With PBEsol, we obtain for MnFePtNi (space group Pmmm, #47) (-1.6% (001) biaxial strain) a unit cell dimension a of 3.580 Å, a b-axis length of 3.602 Å, a cell parameter along the c axis of 3.738 Å, a volumetric mass density of 12.56 g/cm^3, an average nearest-neighbor distance of 2.540 Å and a minimum distance from Pt to its nearest neighbors of 2.540 Å. Calculations on TaVO5 (space group P2/m) (at 2.5 GPa) with r2SCAN yield a unit cell dimension a of 3.781 Å, a b-axis length of 3.650 Å, a cell parameter along the c axis of 12.56 Å, a volumetric mass density of 6.024 g/cm^3, an average nearest-neighbor distance of 1.830 Å and a minimum distance from O to its nearest neighbors of 1.727 Å. Calculations on ScYAl₂O₆ (space group P4/mmm, #123) (external pressure of 20 GPa) with PBEsol yield a unit cell dimension a of 3.555 Å, a cell parameter along the c axis of 7.105 Å, a volumetric mass density of 5.250 g/cm^3, an average nearest-neighbor distance of 1.918 Å and an average nearest-neighbor distance at the 12-coordinate Sc site of 2.498 Å. Calculations on KLaPdO₃ (space group C2/m, #12) (+1.6% (010) biaxial strain) with PBE yield a unit cell dimension a of 13.72 Å, a b-axis length of 3.978 Å, a cell parameter along the c axis of 7.748 Å, a volumetric mass density of 5.416 g/cm^3, an average nearest-neighbor distance of 2.239 Å and a minimum distance from Pd to its nearest neighbors of 2.011 Å. With PBEsol, we obtain for Ba₂La₂MnO₆ (space group I4/mmm, #139) a unit cell dimension a of 3.779 Å, a cell parameter along the c axis of 25.30 Å, a volumetric mass density of 6.464 g/cm^3 and an average nearest-neighbor distance of 2.262 Å. Calculations on hexagonal lanthanum(III) oxide (external pressure of 9 GPa) with PBEsol yield a unit cell dimension a of 3.864 Å, a cell parameter along the c axis of 5.757 Å, a volumetric mass density of 7.267 g/cm^3, an average nearest-neighbor distance of 2.380 Å, a minimum distance from La to its nearest neighbors of 2.319 Å and a longest La bond length in the first coordination shell of 2.623 Å. As measured, La2O3 (P-3m1) at ambient pressure has a = 3.93, c = 6.139 Å (powder X-ray diffraction) and a density of 6.51 g/cm³ (theoretical full density). Calculations on Na₂Bi₂SO₃ (space group Imm2, #44) (external pressure of 2 GPa) with PBE yield a unit cell dimension a of 4.681 Å, a b-axis length of 4.756 Å, a cell parameter along the c axis of 14.12 Å, a volumetric mass density of 5.749 g/cm^3, an average nearest-neighbor distance of 2.352 Å and a longest Bi bond length in the first coordination shell of 2.386 Å. Calculations on La₂RuAlO₆ (space group I4/m, #87) with PBEsol yield a unit cell dimension a of 5.412 Å, a cell parameter along the c axis of 7.809 Å, a volumetric mass density of 7.286 g/cm^3 and an average nearest-neighbor distance of 2.015 Å. With PBEsol, we obtain for Zr₆CoAl₂ (space group P-62m, #189) (uniaxially strained by +1.5% along [11-20]) a unit cell dimension a of 7.854 Å, a cell parameter along the c axis of 3.273 Å, a volumetric mass density of 6.211 g/cm^3, an average nearest-neighbor distance of 2.753 Å, a minimum distance from Zr to its nearest neighbors of 2.559 Å and a longest Zr bond length in the first coordination shell of 3.273 Å. As measured, unstrained Zr6CoAl2 (β1-K2UF6 type, P-62m) has a = 7.93, c = 3.31 Å (X-ray powder diffraction) and a density of 6.08 g/cm³ (X-ray density, X-ray powder diffraction). With PBE, we obtain for ScAuGa (space group P6₃mc, #186) (-1.6% (0001) biaxial strain) a unit cell dimension a of 4.379 Å, a cell parameter along the c axis of 6.646 Å, a volumetric mass density of 9.378 g/cm^3, an average nearest-neighbor distance of 2.677 Å, a minimum distance from Ga to its nearest neighbors of 2.551 Å and a longest Ga bond length in the first coordination shell of 2.551 Å. Calculations on ordered Si₂.₅Ge₀.₅C₂ (space group P3m1, #156) (external pressure of 12 GPa) with PBEsol (remark: doubtful: the cell's symmetry or starting geometry may have kept it from a lower structure) yield a unit cell dimension a of 3.028 Å, a cell parameter along the c axis of 13.94 Å, a volumetric mass density of 3.916 g/cm^3, an average nearest-neighbor distance of 1.903 Å, a minimum distance from C to its nearest neighbors of 1.842 Å and a longest C bond length in the first coordination shell of 1.873 Å. With LDA, we obtain for Zn₂GaAl₃O₈ (space group Cm, #8) (-3% (010) biaxial strain) a unit cell dimension a of 16.44 Å, a b-axis length of 3.171 Å, a cell parameter along the c axis of 5.150 Å, a volumetric mass density of 5.091 g/cm^3, an average nearest-neighbor distance of 1.857 Å and a minimum distance from Ga to its nearest neighbors of 1.804 Å. With PBE, we obtain for BaSrHf2O6 (space group P4/mmm) a unit cell dimension a of 4.166 Å, a cell parameter along the c axis of 8.331 Å, a volumetric mass density of 7.787 g/cm^3 and an average nearest-neighbor distance of 2.247 Å. Calculations on HfTiTa₂Nb₂C₆ (space group P3m1, #156) (uniaxially strained by +2.4% along [0001]) with PBEsol yield a unit cell dimension a of 3.130 Å, a cell parameter along the c axis of 15.76 Å, a volumetric mass density of 10.51 g/cm^3, an average nearest-neighbor distance of 2.223 Å, a minimum distance from Nb to its nearest neighbors of 2.232 Å and a longest Nb bond length in the first coordination shell of 2.243 Å. Calculations on Ti₅NbC₃N₃ (space group P3m1, #156) with PBE yield a unit cell dimension a of 3.049 Å, a cell parameter along the c axis of 15.02 Å, a volumetric mass density of 5.634 g/cm^3, an average nearest-neighbor distance of 2.149 Å, a minimum distance from Ti to its nearest neighbors of 2.131 Å and a longest Ti bond length in the first coordination shell of 2.166 Å. Calculations on BiTaS₂Se₂ (space group P3m1, #156) (external pressure of 3 GPa) with PBE+D3(BJ) yield a unit cell dimension a of 3.443 Å, a cell parameter along the c axis of 12.25 Å, a volumetric mass density of 8.084 g/cm^3, an average nearest-neighbor distance of 2.644 Å, a minimum distance from Se to its nearest neighbors of 2.611 Å and a longest Se bond length in the first coordination shell of 2.956 Å. Calculations on Na₂SrGeS₄ (space group I-42m, #121) with r2SCAN yield a unit cell dimension a of 7.151 Å, a cell parameter along the c axis of 7.508 Å, a volumetric mass density of 2.893 g/cm^3 and an average nearest-neighbor distance of 2.448 Å. Experiment gives Na2SrGeS4 (trigonal, R3c) a density of 2.998 g/cm³ (calculated from X-ray cell). Calculations on PdNi3 (space group P4/mmm) (-1.2% uniaxial strain along [110]) with PBE yield a unit cell dimension a of 2.606 Å, a cell parameter along the c axis of 14.22 Å, a volumetric mass density of 9.712 g/cm^3, an average nearest-neighbor distance of 2.516 Å, a minimum distance from Ni to its nearest neighbors of 2.459 Å and a longest Ni bond length in the first coordination shell of 2.663 Å. Calculations on La₂Lu₂N₃F₃ (space group Pm, #6) (-1% (001) biaxial strain) with r2SCAN yield a unit cell dimension a of 5.994 Å, a b-axis length of 3.670 Å, a cell parameter along the c axis of 7.102 Å, a volumetric mass density of 7.732 g/cm^3, an average nearest-neighbor distance of 2.292 Å and a minimum distance from La to its nearest neighbors of 2.288 Å. Calculations on Zr₂N (space group P4₂/mnm, #136) (-3% (001) biaxial strain) with PBEsol yield a unit cell dimension a of 5.210 Å, a cell parameter along the c axis of 3.338 Å, a volumetric mass density of 7.201 g/cm^3, an average nearest-neighbor distance of 2.175 Å, a minimum distance from N to its nearest neighbors of 2.175 Å and a longest N bond length in the first coordination shell of 2.250 Å. Calculations on ordered Si₀.₅Ge₀.₅ (space group P2₁/m, #11) (+2% (001) biaxial strain) with PBEsol yield a unit cell dimension a of 5.644 Å, a b-axis length of 4.002 Å, a cell parameter along the c axis of 7.780 Å, a volumetric mass density of 3.807 g/cm^3, an average nearest-neighbor distance of 2.388 Å and a minimum distance from Si to its nearest neighbors of 2.362 Å. With PBEsol, we obtain for Fe₅B₂P (space group I4/mcm, #140) a unit cell dimension a of 5.390 Å, a cell parameter along the c axis of 10.22 Å, a volumetric mass density of 7.425 g/cm^3, an average nearest-neighbor distance of 2.081 Å, a minimum distance from Fe to its nearest neighbors of 2.131 Å and a longest Fe bond length in the first coordination shell of 2.586 Å. When it is measured, a = 5.482, c = 10.332 Å (tetragonal Cr5B3-type, diffraction). With PBE+U, we obtain for Pb2VReO6 (space group C2/m) a unit cell dimension a of 9.824 Å, a b-axis length of 5.700 Å, a cell parameter along the c axis of 5.752 Å and a ∠(a, c) of the conventional cell of 125.5 °. Calculations on gamma′-Pt₃Al with PBEsol yield a unit cell dimension a of 3.872 Å, a volumetric mass density of 17.52 g/cm^3 and an average nearest-neighbor distance of 2.738 Å. Experiment gives Pt3Al (Pm-3m) a = 3.876 Å (Cu3Au type). Experiment gives Pt3Al (phase not stated) a density of 17.453 g/cm³ (X-ray). Calculations on Er2Co17B3 (space group R-3m) with PBE yield a unit cell dimension a of 8.563 Å and a cell parameter along the c axis of 12.25 Å. With PBE, we obtain for BaSc2ZrS4 (space group C2/m) (+1.5% biaxial strain in the (001) plane) a unit cell dimension a of 12.27 Å, a b-axis length of 3.782 Å, a cell parameter along the c axis of 7.954 Å, a volumetric mass density of 4.070 g/cm^3, an average nearest-neighbor distance of 2.616 Å and a minimum distance from Zr to its nearest neighbors of 2.684 Å. With PBEsol, we obtain for NiPtAg₂Cu₄ (space group P4/mmm, #123) (+2.4% (001) biaxial strain) a unit cell dimension a of 4.367 Å, a cell parameter along the c axis of 11.04 Å, a volumetric mass density of 11.41 g/cm^3, an average nearest-neighbor distance of 2.567 Å, a minimum distance from Pt to its nearest neighbors of 2.597 Å and a longest Pt bond length in the first coordination shell of 3.088 Å. With rVV10, we obtain for 2H-MoTe2 (space group P63/mmc) (+3.6% uniaxial strain along [1-100]) a unit cell dimension a of 3.689 Å, a cell parameter along the c axis of 14.11 Å, a volumetric mass density of 7.172 g/cm^3, an average nearest-neighbor distance of 2.766 Å, a minimum distance from Mo to its nearest neighbors of 2.766 Å and a longest Mo bond length in the first coordination shell of 2.795 Å. Experiment gives unstrained MoTe2 (2H hexagonal, P63/mmc) a = 3.519, c = 13.963 Å (powder, 300 K, X-ray pair distribution function refinement). Experiment gives unstrained MoTe2 (hexagonal, P63/mmc) a density of 7.7 g/cm³ (298 K). Calculations on PdNi (space group P-6m2, #187) with PBEsol yield a unit cell dimension a of 2.657 Å, a cell parameter along the c axis of 4.173 Å, a volumetric mass density of 10.75 g/cm^3 and an average nearest-neighbor distance of 2.590 Å. Calculations on W₄FeNiB₄ (space group C2/m, #12) with PBEsol yield a unit cell dimension a of 8.401 Å, a b-axis length of 3.165 Å, a cell parameter along the c axis of 8.392 Å, a volumetric mass density of 14.60 g/cm^3, an average nearest-neighbor distance of 2.089 Å and a ∠(a, c) of the conventional cell of 114.4 °. With PBEsol, we obtain for GeTeO₄ (space group Cmmm, #65) a unit cell dimension a of 6.755 Å, a b-axis length of 6.805 Å, a cell parameter along the c axis of 3.104 Å, a volumetric mass density of 6.150 g/cm^3 and an average nearest-neighbor distance of 1.960 Å. Calculations on Pb4SnS2Te3 (space group C2/m) (+0.5% biaxial strain in the (001) plane) with PBEsol yield a unit cell dimension a of 13.90 Å, a b-axis length of 6.267 Å, a cell parameter along the c axis of 9.763 Å, a volumetric mass density of 7.699 g/cm^3, an average nearest-neighbor distance of 2.987 Å and a minimum distance from Te to its nearest neighbors of 3.121 Å.